DFT results

PBEsol predicts that VAu$_{2}$ in I4/mmm (remark: not the ground state) has a lowest optical-branch frequency at the BZ center (negative for an imaginary mode) of 126.8 cm⁻¹.
HISS gives CaPt3Si in I4mm a near-Fermi-level density of states (DOS, window half-width ≈ 0.2 eV) of 0.158 states/eV per atom.
PBEsol gives Nb$_{2}$WAu$_{2}$ in I4/mmm a bulk elastic modulus of 222 GPa.
PBEsol gives PbHg$_{3}$TeSe$_{3}$ in Cm (remark: doubtful: two programs disagree under PBEsol) an average electron effective mass of 0.16 m_0.
WC predicts that AuAlS$_{2}$ in I$\bar{4}$2d has a cell volume per atom of 20.6 Å3/atom.
When unstrained BaF2 (Fm-3m) is measured, the smallest direct gap is 11.0 eV (far-UV reflectance). PBEsol+D3 predicts that cubic BaF$_{2}$ (-0.8% biaxial strain in the (110) plane) has a calculated direct gap E$_{g}$,dir of 6.735 eV.
Experimentally, SrO (Fm-3m) has a volume of 14.99 Å³/atom (diffraction). PET-OMAD-S (machine-learned potential) gives rocksalt SrO a cell volume per atom of 16.8 Å3/atom.
r²SCAN gives Mn$_{3}$Al in Fm$\bar{3}$m (remark: not the ground state; doubtful) a cell volume per atom of 13.2 Å3/atom.